{"formula": "KLiZnS2", "sg": "#119", "xc": "HSE", "theoretical least direct gap [eV]": 3.72}
{"formula": "rhombohedral Bi2Se3", "sg": "R-3m", "xc": "HSE", "theoretical least direct gap [eV]": 0.68, "theoretical band gap with spin-orbit coupling [eV]": 0.10, "measured": "band gap = 0.28 eV (tetradymite type), band gap = 0.3 eV (298 K)"}
{"formula": "ordered Cd0.25Zn0.75Se", "sg": "#215", "xc": "r2SCANh", "theoretical least direct gap [eV]": 2.16, "density [g/cm³]": 5.37, "energy above competing phases [meV/atom]": 14, "measured": "Cd0.25Zn0.75Se (alloy, F-43m): band gap = 2.46 eV (film, 15 K, photoluminescence)"}
{"formula": "BeB2C2", "sg": "#59", "xc": "HSE", "theoretical least direct gap [eV]": 1.66, "density [g/cm³]": 2.35, "energy above competing phases [meV/atom]": 30}
{"formula": "CaAs2O6", "sg": "#162", "xc": "HSE", "theoretical least direct gap [eV]": 6.16, "density [g/cm³]": 4.60, "energy above competing phases [meV/atom]": -69}
{"formula": "orthorhombic chromium orthovanadate", "sg": "#63", "xc": "HSE", "theoretical least direct gap [eV]": 4.13, "density [g/cm³]": 4.01, "energy above competing phases [meV/atom]": 12}
{"formula": "CuIn3Sb2Te2", "sg": "#115", "xc": "HSE06+D3", "theoretical least direct gap [eV]": 0.72, "theoretical band gap with spin-orbit coupling [eV]": 0.48, "density [g/cm³]": 6.04, "energy above competing phases [meV/atom]": 14}
{"formula": "Mg2Ga2O5", "sg": "#57", "xc": "HSE", "theoretical least direct gap [eV]": 4.30}
{"formula": "BaSi(PO4)2", "sg": "#12", "xc": "HSE", "theoretical least direct gap [eV]": 7.47, "theoretical band gap with spin-orbit coupling [eV]": 7.40}
{"formula": "CaY2O4", "sg": "#62", "xc": "HSE", "theoretical least direct gap [eV]": 5.38, "density [g/cm³]": 4.84, "energy above competing phases [meV/atom]": 69}
{"formula": "Sc11Ga20CrO48", "sg": "P1", "xc": "HSE", "theoretical least direct gap [eV]": 4.46}
{"formula": "zinc-blende magnesium selenide", "xc": "HSE", "theoretical least direct gap [eV]": 3.64, "measured": "band gap = 4.05 eV (zinc blende, 300 K)"}
{"formula": "Bi2HgSe4", "sg": "#12", "xc": "HSE", "theoretical least direct gap [eV]": 1.23, "theoretical band gap with spin-orbit coupling [eV]": 0.88}
{"formula": "BaGa2Te4", "sg": "I422", "xc": "HSE", "theoretical least direct gap [eV]": 1.58, "theoretical band gap with spin-orbit coupling [eV]": 0.99, "density [g/cm³]": 5.24, "energy above competing phases [meV/atom]": 9}
{"formula": "BaZnAs2O7", "sg": "P21/c", "xc": "HSE", "theoretical least direct gap [eV]": 5.13, "theoretical band gap with spin-orbit coupling [eV]": 5.13}
{"formula": "BaMn2P2", "sg": "#139", "xc": "r²SCAN", "theoretical least direct gap [eV]": 0.61}
{"formula": "GeSiO4", "sg": "Cmcm", "xc": "HSE", "theoretical least direct gap [eV]": 4.66, "theoretical band gap with spin-orbit coupling [eV]": 4.49, "density [g/cm³]": 4.51, "energy above competing phases [meV/atom]": 182}
{"formula": "ordered Sc0.25Al0.75N", "sg": "#38", "xc": "HSE", "theoretical least direct gap [eV]": 4.37}
{"formula": "Ca3SnTe4", "sg": "#166", "xc": "HSE", "theoretical least direct gap [eV]": 1.93}
{"formula": "CuAl2Cr3S8", "sg": "#160", "xc": "HSE", "theoretical least direct gap [eV]": 2.14}
{"formula": "tin hypothiodiphosphate", "sg": "#148", "xc": "HSE", "theoretical least direct gap [eV]": 2.38}
{"formula": "Hg3In2Se6", "sg": "#5", "xc": "HSE", "theoretical least direct gap [eV]": 1.09}
{"formula": "Sr2MgWO6", "sg": "I4/m", "xc": "HSE", "theoretical least direct gap [eV]": 4.58, "theoretical band gap with spin-orbit coupling [eV]": 4.54, "density [g/cm³]": 6.45, "energy above competing phases [meV/atom]": -46, "measured": "optical gap = 3.6 eV (at room temperature, from the onset of optical absorption), optical gap = 3.6 eV (onset of absorption, approximate)"}
{"formula": "Pb3GeTe4", "sg": "#123", "xc": "HSE", "theoretical least direct gap [eV]": 0.90}